Calculated properties

crystal; space group; case; method; remark; result; experimental value
BaCa₃Ti₄O₁₂; I4mm; -; r2SCAN+rVV10; -; average volume per atom 11.9 Å3/atom; -
Pd₆Hg₂B; Fm3̄m; -; DFT-r2SCAN; -; calculated band gap 0.00 eV; -
Y₃AlO(111) surface; Pm3̄m; -; r2SCAN+rVV10; -; γ_surf 1.34 J/m2; -
Sr₂Cu₂HfSe₅; C2/m; -; r2SCAN+rVV10; -; "shear modulus G 29 GPa; Young's modulus of elasticity 74 GPa"; -
Hf₆Os₇Al₁₆; Fm3̄m; -; DFT-PBEsol; -; "shear modulus G 74 GPa; Young's modulus of elasticity 194 GPa"; -
perovskite CaCrO₃; -; -; r2SCAN+U+rVV10, without spin-orbit coupling, at 300 K; -; "conduction-band density of states effective mass 10.07 m_0; DOS effective mass m_d* for holes 11.36 m_0"; -
LuYO3; P3m1; -; DFT-r2SCAN; -; "calculated density 7.90 g/cm^3; ΔE vs. competing phases 70 meV per atom; E_coh per atom 7.19 eV/atom"; -
Ca7HgSi8Te8O48; P312; -; r2SCANh; -; calculated band gap 4.66 eV; -
VMoSe2S2; P-6m2; -; r2SCAN+rVV10; the magnetic order is undecided; net spin moment 0.17 μB per atom; -
Sr₃GeO; Pnma; -; G₀W₀@r2SCAN (with r2SCAN's spin-orbit coupling added); -; "minimum vertical band gap from one-shot GW with spin-orbit coupling 0.96 eV; calculated difference between the direct and fundamental band gaps (G0W0+SOC) 0.00 eV"; -
Cu₂CdGeSe₄; Pmn2₁; -; DFT-r2SCAN; -; "calculated density 5.64 g/cm^3; ΔE vs. competing phases 6 meV per atom; E_coh per atom 3.27 eV/atom"; density = 5.686 g/cm³ (wurtz-stannite, 300 K, X-ray)
Ag2BeSnS4; I-4; (213) surface; DFT-r2SCAN; may be polar; γ_surf 0.56 J/m2; -
AgGaO₂; I4̄2d; -; DFT-r2SCAN; -; net spin moment 0.00 μB per atom; -
CaIr₂P₂; P3₂21; temperature: 300; Boltzmann equation in PET-MAD, on a structure that the potential relaxed and DFT didn't; -; "κ_C/(κ_P + κ_C) at 300 K (phonon BTE, ML potential) 14.47 %; proportion of heat-carrying phonon scattering due to 4-phonon interactions at 300 K (Peierls-Boltzmann equation, machine-learning force field) 4.3 %; phonon mean-free-path at a normalised accumulated thermal conductivity of 0.5 at 300 K (Peierls–Boltzmann equation, ML interatomic potential) 13.1 nm; 300 K lattice thermal conductivity (LTC) along a from the Peierls–Boltzmann equation using a machine-learned potential 0.73 W/(m K); b-axis lattice thermal conductivity at 300 K (machine-learned interatomic potential, phonon BTE) 0.73 W/(m K); κ_L,c(300 K) from MLIP + phonon BTE 2.10 W/(m K)"; -
Ca₃CoRhO₆; R3̄c; -; DFT-r2SCAN; the magnetic order is undecided; "maximum magnetic moment on an individual atom 2.72 μ_B; volume magnetization μ_0M 0.36 T; FM stabilisation energy against the most favourable competing order -2 meV per magnetic atom"; ordered moment = 3.7 μB (for Co, along c, ordered trigonal prismatic Co site, neutron diffraction), saturation moment per atom = 0.3636 μB (in a saturating field, field-induced saturation magnetisation)
Fe₂Co₂NiAl; P3̄m1; -; DFT-r2SCAN; -; average volume per atom 11.6 Å3/atom; -
Zn₂In₂O₅; R3m; -; DFT-r2SCAN; -; net spin moment 0.00 μB per atom; -
Ca₄Sb₂S(001) surface; I4̄2d; -; DFT-r2SCAN; may be polar; γ_surf 0.69 J/m2; -
SrCaTi₂O₆; Cmcm; neutral oxygen monovacancy; DFT-r2SCAN; -; vacancy-induced change in total magnetic moment 0.00 μ_B; -
AlI3Cl6; C2/c; -; PBE0; -; E_g^PBE0 3.37 eV; -
Cu₂C₃Se₃; P1̄; -; DFT-r2SCAN; -; average volume per atom 16.7 Å3/atom; -
modified spinel Mg₂SiO₄; -; -; r2SCAN, with the LDA for the positron; -; positron lifetime in the defect-free lattice 139 ps; -
Y₂Ru₃Ge₅; Ibam; -; DFT-r2SCAN; -; net spin moment 0.00 μB per atom; -
LuPt₂Si(110) surface; Pnma; -; DFT-PBEsol; -; work function Φ 4.42 eV; -
TiNbTc₂(210) surface; Fm3̄m; -; r2SCAN+rVV10; -; γ_surf 3.47 J/m2; -
Ra₄Sn₄O₁₁; Amm2; -; DFT-r2SCAN; -; ΔH_f -2.28 eV/atom; -
MgTiN₂; R3̄m; -; r2SCAN, averaged at 300 K, over all directions; -; average effective mass of holes 0.49 m_0; -
Sc3SiS2; Immm; (103) surface; DFT-r2SCAN; on (103), N next to Sc, H to Sc and Si; "ΔE‡_diss from NH₃(g) (r²SCAN) 0.11 eV; ΔE‡_diss(NH₃*, r²SCAN) 1.05 eV; E_TS(NH₃ dissociation, r²SCAN) 0.111 eV; r2SCAN dissociative adsorption energy of NH₃ (adjacent fragments) -0.39 eV"; -
NiIrGa; C2/m; -; DFT-r2SCAN; -; "maximum magnetic moment on an individual atom 0.75 μ_B; volume magnetization μ_0M 0.18 T; magnitude of the spin polarization at the Fermi level 23 %; FM stabilisation energy against the most favourable competing order 28 meV per magnetic atom"; -
Ca₂FeAlO₅; Ima2; -; DFT-r2SCAN; -; net spin moment 0.00 μB per atom; -
V₄Cr₅; I4/mmm; -; DFT-PBEsol; -; compression modulus 243 GPa; -
Bi₄Se₃; R3̄m; -; r2SCAN+D4; -; "shear modulus G 17 GPa; Young's modulus of elasticity 44 GPa"; -